Relaxed structures from a DFT study of Ir on Hf's site in HfSiO4 (I41/amd)

They can include metastable forms and reference structures, such as a clean host or a free molecule. Learned potentials proposed many of the starting structures, and made any amorphous part.

A periodic cell (Hf15IrO64Si16, charge +2, net moment 3 μB), relaxed in HSE06 with forces of up to 0.12 eV/Å left:
96
Lattice="6.5812 -6.5812 5.9708 6.5812 6.5812 5.9708 -6.5812 -6.5812 5.9708" pbc="T T T"
O -1.206 -1.647 2.654
O 1.204 -1.647 2.651
Si 0 -1.646 3.74
Hf 3.287 1.646 3.729
O 3.327 -2.859 4.149
O 3.326 -0.433 4.149
O 0.002 -2.857 4.815
O 0.002 -0.435 4.814
Hf 0 -4.941 5.229
Si 3.335 -1.646 5.21
O -4.519 -4.914 5.648
O -2.086 -4.935 5.632
O 2.087 -4.937 5.632
O 4.52 -4.912 5.648
O 2.087 1.645 5.633
O 4.52 1.62 5.648
O 2.155 -1.646 6.316
O 4.611 -1.645 6.301
Ir 6.578 -1.646 6.441
Si -3.295 -4.93 6.717
Si 3.295 -4.93 6.717
Hf 0.003 -1.646 6.704
Si 3.296 1.638 6.717
Hf 6.581 4.935 6.754
O 0.001 -6.151 7.133
O 6.582 -6.048 7.123
O 0 -3.718 7.133
O 6.581 -3.56 7.13
O 6.582 0.265 7.132
O 6.582 2.755 7.122
O -3.3 -6.143 7.796
O 3.299 -6.143 7.796
O -3.289 -3.713 7.792
O 3.292 -3.713 7.792
O 3.293 0.421 7.792
O 3.298 2.851 7.796
Hf -3.304 -8.227 8.199
Hf 3.304 -8.227 8.199
Si 0 -4.935 8.202
Si 6.581 -4.836 8.212
Hf 3.263 -1.646 8.242
Si 6.581 1.544 8.211
O -1.22 -8.226 8.624
O 1.219 -8.227 8.619
O -1.2 -1.647 8.618
O 1.206 -1.646 8.62
O 7.824 -1.653 8.695
O 5.351 -1.647 8.666
O -1.202 -4.947 9.296
O 1.203 -4.946 9.296
O 5.369 -4.88 9.277
O 7.793 -4.876 9.278
O 5.369 1.589 9.277
O 7.793 1.585 9.277
Si 0.001 -8.228 9.636
Hf 3.295 -4.935 9.7
Si 0.003 -1.646 9.7
Si 6.571 -1.647 9.721
Hf 3.295 1.642 9.7
Hf 9.869 1.643 9.7
O 3.249 -9.44 10.122
O 3.249 -7.015 10.121
O 3.272 -2.856 10.124
O 9.896 -2.855 10.123
O 3.272 -0.436 10.123
O 9.897 -0.436 10.122
O 0.005 -9.4 10.81
O 0.005 -7.055 10.81
O 6.573 -2.853 10.793
O -0.001 -2.844 10.794
O -0.002 -0.449 10.795
O 6.576 -0.439 10.79
Hf 0 -11.594 11.173
Si 3.242 -8.227 11.185
Hf 0.001 -4.862 11.172
Hf 6.581 -4.933 11.201
Si 3.278 -1.646 11.205
Si 9.885 -1.646 11.205
O 2.062 -4.96 11.619
O 4.495 -4.94 11.603
O 1.973 -8.227 12.284
O 4.43 -8.227 12.284
O 2.059 -1.646 12.278
O 4.49 -1.646 12.279
O 8.669 -1.645 12.273
O 11.101 -1.647 12.281
Si 3.286 -4.944 12.687
Hf 6.581 -1.646 12.66
O 6.582 -6.156 13.104
O 6.582 -3.722 13.105
O 3.29 -6.16 13.762
O 3.282 -3.73 13.767
Hf 3.328 -8.227 14.208
Si 6.582 -4.939 14.173
O 5.379 -4.927 15.267
O 7.784 -4.929 15.267

A periodic cell (Hf15IrO64Si16, charge +3, net moment 2 μB), relaxed in DD-RSH-CAM with forces of up to 0.17 eV/Å left:
96
Lattice="6.5812 -6.5812 5.9708 6.5812 6.5812 5.9708 -6.5812 -6.5812 5.9708" pbc="T T T"
O -1.194 -1.653 2.661
O 1.215 -1.646 2.665
Si 0.009 -1.663 3.737
Hf 3.283 1.649 3.732
O 3.368 -2.856 4.172
O 3.406 -0.442 4.179
O 0.004 -2.865 4.813
O 0.002 -0.468 4.83
Hf -0.008 -4.949 5.211
Si 3.41 -1.654 5.231
O -4.527 -4.936 5.646
O -2.103 -4.928 5.633
O 2.085 -4.949 5.632
O 2.083 1.632 5.642
O 4.497 1.645 5.649
O 4.51 -4.92 5.659
O 2.218 -1.653 6.322
O 4.682 -1.645 6.374
Si -3.31 -4.931 6.717
Si 3.285 -4.942 6.722
Hf 0.003 -1.654 6.687
Si 3.286 1.633 6.724
Hf 6.591 4.93 6.756
Ir 6.587 -1.772 6.911
O 6.57 0.284 7.018
O -0.049 -6.155 7.132
O 6.577 -6.098 7.116
O 0.013 -3.725 7.121
O 6.579 -3.686 7.088
O 6.574 2.752 7.144
O -3.29 -6.134 7.804
O 3.293 -6.149 7.804
O -3.346 -3.708 7.777
O 3.279 -3.733 7.804
O 3.283 0.419 7.796
O 3.3 2.834 7.807
Hf -3.276 -8.228 8.212
Hf 3.305 -8.241 8.196
Si -0.072 -4.935 8.179
Si 6.578 -4.94 8.228
Si 6.575 1.508 8.183
Hf 3.216 -1.649 8.253
O 1.225 -8.324 8.588
O -1.183 -8.24 8.639
O 5.451 -1.668 8.557
O 7.718 -1.654 8.557
O -1.189 -1.647 8.611
O 1.193 -1.645 8.612
O 1.162 -4.991 9.268
O 5.37 -4.922 9.277
O 7.78 -4.924 9.28
O -1.248 -4.814 9.264
O 5.375 1.542 9.261
O 7.777 1.546 9.257
Si 0.051 -8.12 9.636
Hf 3.31 -4.952 9.716
Si 6.585 -1.667 9.749
Si 0.001 -1.623 9.697
Hf 3.293 1.64 9.704
Hf 9.857 1.646 9.7
O 3.215 -9.444 10.145
O 3.205 -7.032 10.142
O 3.305 -2.846 10.113
O 9.85 -2.837 10.109
O 3.297 -0.46 10.118
O 9.883 -0.449 10.111
O 0.263 -6.683 10.374
O 6.583 -2.878 10.765
O 0.022 -2.803 10.792
O 6.582 -0.462 10.773
O -0.004 -0.426 10.776
O -0.013 -9.06 10.983
Hf -0.01 -11.585 11.152
Si 3.182 -8.239 11.199
Hf 6.58 -4.963 11.216
Hf -0.03 -4.803 11.201
Si 3.289 -1.654 11.213
Si 9.882 -1.645 11.204
O 4.488 -4.956 11.606
O 2.077 -4.894 11.603
O 1.895 -8.227 12.335
O 4.368 -8.233 12.295
O 4.498 -1.661 12.282
O 11.097 -1.657 12.27
O 2.077 -1.646 12.279
O 8.672 -1.642 12.266
Si 3.278 -4.933 12.687
Hf 6.585 -1.671 12.686
O 6.579 -6.163 13.123
O 6.565 -3.751 13.081
O 3.275 -6.154 13.754
O 3.288 -3.737 13.78
Hf 3.367 -8.225 14.219
Si 6.574 -4.934 14.174
O 5.385 -4.903 15.276
O 7.763 -4.896 15.274
